DFT results

formula & symmetry & system & theory & atomic volume [Å3/atom] & measured \\
\hline
BeTe & No. 216 & -0.75% uniaxial strain parallel to [110] & HSE06 & 22.2 & - \\
Pt$_{2}$ZrS$_{2}$Te$_{4}$ & No. 156 & - & r2SCAN+rVV10 & 24.2 & - \\
SnSc$_{4}$C$_{2}$Sb & No. 187 & - & r2SCAN+SOC & 18.1 & - \\
Sc$_{2}$MgO$_{4}$ & No. 227 & - & PET-MAD-S 1.6 (machine-learned potential) & 11.9 & - \\
Cu$_{2}$NiRh & No. 25 & - & optPBE-vdW & 12.5 & - \\
ZrTi5C6 & P-3m1 & - & GGA-PBEsol & 10.4 & - \\
HgI$_{2}$Cl & No. 1 & - & SCAN+rVV10 & 36.2 & - \\
TeS$_{2}$ & No. 5 & - & r2SCAN+D3(BJ) & 27.1 & - \\
SrI2 & R-3m & - & LDA & 42.1 & SrI2 (Pbca): volume 41.45 Å³/atom (diffraction) \\
RuMoWV & No. 216 & - & MS2 & 14.4 & - \\
ZnHgMg$_{2}$Te$_{4}$ & No. 25 & - & LDA & 31.7 & - \\
AuLi$_{3}$Cl$_{4}$ & No. 160 & - & GGA-PBEsol & 21.2 & - \\